Computed values

Co3Pd5 [P4/mmm], +3% biaxial strain in the (001) plane
functional: MEAM (force field)
total energy per atom referenced to zero strain: 22.64 meV per atom
average of the two in-plane principal stresses (tension taken as positive): 7.708 GPa

ZnInPTe [R3m]
functional: LDA
orientationally averaged effective hole mass (harmonic average): 0.147 mₑ

Ti3Ge2SiN8 [R3m]
functional: PBEsol
volume per atom: 10 Å³ per atom

mercurous fluoride (HgF) [I4/mmm], under 0.5 GPa pressure
functional: vdW-DF-cx
remark: without LO-TO splitting
highest optical phonon frequency at Γ: 316 cm⁻¹

Y3Pd2In3 [P-62m], (0001)-plane biaxial strain: -2.4%
functional: r2SCAN
average of the two in-plane principal stresses (tension taken as positive): -2.363 GPa

In2Au4SbBi [Cccm]
functional: rMS-RPBEl
remark: doubtful: it includes the strain energy of another functional's geometry
formation enthalpy: -0.1 eV atom⁻¹

SbSe2 [P-3m1]
functional: r2SCAN+rVV10
remark: doubtful: it includes the strain energy of another functional's geometry
E − E(C2/m): 54.58 meV per atom

Mo3S5Se [P3m1]
functional: r2SCAN+D3(BJ)
volume per atom: 18 Å³ per atom

Co5Hg [Cmmm]
functional: r2SCAN
speed of sound (longitudinal, polycrystalline): 4.498 km/s
transverse acoustic velocity vT in polycrystalline form: 2.027 km/s
Debye characteristic temperature from elastic data: 294.1 K

AlNF [C2/m]
functional: sX-LDA
calculated E_gap: 0.3 eV

Ca6IrO [P-31m]
functional: SevenNet-l3i5 (machine-learned potential)
volume per atom: 33 Å³ per atom

In7GaSb5As3 [P3m1]
functional: PET-OMat-S+D3(BJ) (machine-learned potential)
K0: 44 GPa

CaCdMg4Cu4 [P-1]
functional: PET-OMat-S (machine-learned potential)
remark: without LO-TO splitting
highest optical phonon frequency at Γ: 291 cm⁻¹

Gd2S3-type yttrium oxide, (001)-plane biaxial strain: +0.8%
functional: r2SCAN
volume per atom: 13 Å³ per atom
expt.: unstrained Y2O3 (Ia-3): volume 14.91 Å³/atom (diffraction)

rhombohedral Ba2BiTaO6, under 6 GPa pressure
functional: PBEsol
volume per atom: 15 Å³ per atom

TiMoWO9 [P4mm]
functional: SevenNet-l3i5 (machine-learned potential)
volume per atom: 15 Å³ per atom